DFT results

Q: What does HSE06 hybrid DFT give for scheelite-type CaMoO4 in I41/a (-1% [001] uniaxial strain)?
A: The calculated Eg^dir is 4.878 eV.
Measurements on unstrained CaMoO4 (I41/a) find a band gap of 4.76 eV (single crystal, optical absorption edge).

Task: estimate the r²SCAN+rVV10 result for Al1 V3 in P4/mmm.
Answer: DOS near EF (about ±0.4 eV) 0.793 states/eV per atom